ZnMn₂Hf₂ (space group Immm, no. 71) | r2SCAN | density: 11.15 g/cm³ | mean distance to the nearest neighbour: 2.422 Å | lattice constant a: 3.980 Å | lattice constant b: 5.162 Å | lattice constant c: 7.715 Å | mean distance from the Mn site to its 10 nearest neighbours: 2.670 Å
Ni₅CoSi₃ (space group I4̄m2, no. 119) | r2SCAN (remark: without LO-TO splitting) | highest zone-center phonon: 420 cm-1
RuMoNb₆ (space group I4/mmm, no. 139), +2.4% shear strain between [110] and [001] | M11-L | density of states within about 0.2 eV of the Fermi level: 0.671 states/eV per atom
Cu₂Mg₂Ba₃Sb₄ (space group P3̄m1, no. 164) | PBEsol (remark: without LO-TO splitting) | highest zone-center phonon: 250 cm-1
Ag₆Si₂O₇ (silver disilicate) (space group P2/c, no. 13), +3% uniaxial strain along [010], other dimensions held | PET-MAD-S 1.6 (machine-learned potential) | energy relative to the unstrained cell: 3.128 meV/atom | uniaxial stress, positive in tension: 2.326 GPa
VMgO₃ (space group Cmcm, no. 63), -1% biaxial strain in the (010) plane | r2SCAN | reflectance at 589 nm: 14.77 % | refractive index at 589 nm: 2.226 | extinction coefficient at 589 nm: 0.200 | refractive index at 193 nm: 1.924 | extinction coefficient at 193 nm: 0.939
Al₃PtCu₂ (space group P4/mmm, no. 123) | PBEsol | density of states within about 0.2 eV of the Fermi level: 0.251 states/eV per atom
Al₄IrRh₃ (space group P4/mmm, no. 123) | PBEsol | volume: 13.2 Å³/atom
Al₄NiPtAgCo (space group Pmmm, no. 47) | PBEsol+DMFT | largest lasting moment of a d shell in the paramagnet: 0.323 μB | largest instantaneous moment of a d shell: 1.318 μB | mass enhancement of the quasiparticles: 1.341
CsLaTe2 (space group P63/mmc) | PBEsol+SOC | hole mass (harmonic mean over directions): 0.568 m_e
C8H8OSe2 (space group P-1) | r²SCAN+D3(BJ) | volume: 10.8 Å³/atom
SnCd₂MgO₄ (space group Imm2, no. 44), at 5 GPa | PET-MAD-S 1.6 (machine-learned potential) | volume: 14.1 Å³/atom
Hf2Ti2SnS10 (space group C2/m) | r²SCAN+D3(BJ) | shortest distance from Ti to its first shell of neighbours: 2.393 Å | longest distance from Ti to its first shell of neighbours: 2.517 Å
NaAs₄N₃O₆ (space group P6/mmm, no. 191) | LDA | calculated band gap: 2.96 eV
CTe₂ (carbon ditelluride) (space group P4₁2₁2, no. 92), at 2 GPa | r²SCAN+rVV10 (remark: doubtful: the gap is so narrow that the bands may be crossed or inverted) | calculated smallest direct gap: 0.607 eV
MnAs₂O₆ (space group P3̄1m, no. 162) | PET-OMat-S (machine-learned potential) | volume: 11.0 Å³/atom
SnTi₃ (space group Pm3̄m, no. 221), -1.6% biaxial strain in the (001) plane | WC | mean Fermi velocity: 1.865 10⁵ m/s
AlGa₃PAs₃ (space group Pmm2, no. 25), +3% uniaxial strain along [100], other dimensions held | r²SCANh | calculated band gap: 1.74 eV
cubic strontium titanium trioxide, -1.2% biaxial strain in the (111) plane | PBEsol+U | mean electronic relative permittivity: 5.789 | long-wavelength refractive index (mean over directions): 2.406 | birefringence (extraordinary less ordinary index): 0.015 [observed: unstrained SrTiO3 (Pm-3m): refractive index = 2.41 (visible light); unstrained SrTiO3 (cubic perovskite, Pm-3m): electronic permittivity = 5.1 (single crystal, ellipsometry); unstrained SrTiO3 (phase not stated): size of the birefringence = 0.0024 (single crystal, fully 18O-substituted, approximate low-temperature maximum, under 1.40 kV/cm along [110], rotating analyzer)]
FeCSi (space group C2/m, no. 12) | PBEsol (remark: not the ground state) | density of states within about 0.2 eV of the Fermi level: 0.387 states/eV per atom | spin polarisation near the Fermi level: -16.56 % | largest spin moment on one atom: 0.462 μB
Zn₃Cd₂Se₅ (space group I4̄m2, no. 119) | r²SCAN0 | calculated smallest direct gap: 2.828 eV
TeAs₂ (space group P3̄m1, no. 164), +1.5% uniaxial strain along [1-100] | HSE06+D3(BJ) | calculated band gap: 0.00 eV
Al₇As₅Sb₂ (space group R3m, no. 160) | r2SCAN | formation energy: -0.49 eV/atom
V₈Ti₃HfN₄ (space group I4mm, no. 107) | LDA | density of states within about 0.4 eV of the Fermi level: 0.839 states/eV per atom